According to isotropic Eliashberg theory in PBEsol, NbGeSb (P4/nmm) has a Tc (isotropic Migdal–Eliashberg) of 0.0 K.

According to Boltzmann equation in PET-OMat, on a structure that the potential relaxed and DFT didn't, BaHf(BO3)2 (#148) (temperature: 300) has a relative coherence contribution to the lattice thermal conductivity at 300 K (BTE, machine-learned potential) of 14 %, a proportion of heat-carrying phonon scattering due to 4-phonon interactions at 300 K (Peierls-Boltzmann equation, machine-learning force field) of 21 % and a MLIP-BTE mean free path Λ50 at 50% thermal conductivity accumulation at 300 K of 5.4 nm.

According to DFT (r2SCAN), ordered Sr4NiGe0.5Si0.5 (#187) has a largest atomic magnetic moment of 0.13 μB, a μ_0M_s of 0.00 T and an abs((N_↑ − N_↓)/(N_↑ + N_↓)) at EF of 1 %.

At the DFT (r2SCAN) level, Rh3Te4 (#12) shows a volume per atom of 22.2 A^3/atom.

According to DFT-PBEsol, SrNi2Ge2 (I4/mmm) has a formation enthalpy of -0.55 eV per atom.

At the DFT (r2SCAN) level, TlCu2Te2 (#139) shows a formation enthalpy of -0.20 eV per atom. Experiment gives it a formation enthalpy of -92 kJ/mol (298 K, EMF).

At the G₀W₀@r²SCAN, before the exciton level, RbNbO3 (#160) shows a calculated G₀W₀ quasiparticle gap (excitonic effects neglected) of 4.35 eV.

At the r²SCAN+rVV10 level, Ge(NH2)2 (#15) shows a density of 2.63 g/cc, a formation energy with respect to competing phases of 69 meV per atom and a cohesive energy of the solid of 3.53 eV per atom.

According to r²SCAN+D4, SiCl2 (#63) has a calculated smallest direct band-gap energy Eg,dir of 2.29 eV.

According to DFT (r2SCAN), CaY2CBr4 (#164) has a net magnetization of 0.00 μB per atom.

At the DFT (r2SCAN) level, LiMgIn (#62) shows a lowest plasma frequency ωp along any direction of 2.64 eV, a largest principal plasma frequency of 4.70 eV, a Fermi velocity (RMS average) of 8.14 10⁵ m/s, a bulk resistivity times mean free path, ρ0λ of 25.2 10⁻¹⁶ Ω m², a ρ × λ (best axis) of 19.2 10⁻¹⁶ Ω m² and a ρ0λ along the worst transport axis of 53.0 10⁻¹⁶ Ω m².

According to DFT-PBEsol, Rh2IrPt4Cu2 (#71) (wavelength: 633, thickness: 10) has a CIE 1976 a,b chroma of 4, a solar absorption efficiency of a flat surface of 23 %, a daylight transmittance at a film thickness of 10 nm of 14 %, a hyperbolic bandwidth of 0.00 eV, a 633 nm reflectivity contrast between light polarizations of 1 points and a ⟨σ_abs⟩/V over the 400–700 nm band for a small sphere in H₂O of 10.1 μm² per μm³.

According to r²SCAN+D4, ordered CuI0.5Br0.5 (#156) has a smallest separation ΔE_min to the next band for near-edge hole states of 0.00 eV, a lowest hole effective mass in any crystal direction of 1.42 m₀, a largest principal effective mass of holes of 15.07 m₀, a VB1–VB2 splitting at the VBM of 0.00 eV and an avg. intralayer hole eff. mass of 1.42 m₀.

At the DFT-PBEsol level, ThZrB4 (#191) shows a density of 8.78 g/cc and a N(EF) of 0.10 per eV per atom.

According to DFT (r2SCAN), LiCuGa (#194) has a hyperbolic bandwidth of 0.00 eV, a CIE 1976 a,b chroma of 19, a CIELAB L* of 90, an a* of 2, a b* component in CIE L*a*b* color space of 18 and a lowest plasma energy ħω_p over all polarisations of 7.30 eV.

According to phonons at Γ and the response to a field (r²SCAN+rVV10), 2H-SnS2 (temperature: 600, carriers: electrons, doping: 20) has a relative permittivity εr (static, AMSET input) of 13.1 and an effective polar-optical-phonon (POP) energy of 39 meV.

According to r²SCAN+D4, YSbTe2 (#123) has a formation enthalpy of -0.72 eV per atom.

At the DFT-PBEsol level, I2O5 (C2) (window: 120 400) shows a phonon frequency ω of the strongest Raman-active mode with 120 < ω < 400 cm⁻¹ of 121 cm^-1, a differential Raman cross-section per unit volume of the most intense peak between 120 and 400 cm⁻¹ of 1042.0 10⁻⁹ per cm and steradian, a total Raman scattering efficiency in the 120–400 cm⁻¹ range (excluding LO modes) of 3020.9 10⁻⁹ per cm and steradian, an area of the dominant Raman band in the 120–400 cm⁻¹ window normalised to the whole-spectrum area of 14 % and a maximum phonon frequency ω_max at the Gamma point (no NAC) of 782 cm^-1. In experiments on I2O5 (P21/c), the highest zone-centre phonon is 834 cm⁻¹ (Raman spectroscopy).

According to PBEsol, Reuss's bound at 300 K, Tl2ThSnTe4 (#12) has a BR (300 K, PBEsol) of 30 GPa.

At the DFT (r2SCAN) level, La2Hg6Cd8Zn3 (#166) shows a net magnetization of 0.00 μB per atom.

At the DFT (r2SCAN) level, CsCuO (#63) shows a pressure derivative of the average refractive index (dn/dP) of 43.23 10⁻³ per GPa, a maximum stress-optic coefficient of 87.45 per TPa and a highest AO figure of merit for longitudinal acoustic waves of 404.51 10⁻¹⁵ s³/kg.

At the r²SCAN+rVV10 level, Rb2BiInBr6 (#2) shows a density of 4.25 g/cc and a cohesive energy of the solid of 2.86 eV per atom.

According to r²SCAN, of the electrons alone, at long wavelengths, alpha′-Ga2S3 (#9) has an optical refractive index of 2.338 and a refractive index anisotropy (Δn) of 0.060. As measured, it has a size of the birefringence of 0.0239 (β, monoclinic, single crystal).

At the r²SCAN+rVV10 level, Cd2SI2 (#166) shows a density of 5.90 g/cc, a formation energy with respect to competing phases of 54 meV per atom and a cohesive energy of the solid of 2.41 eV per atom.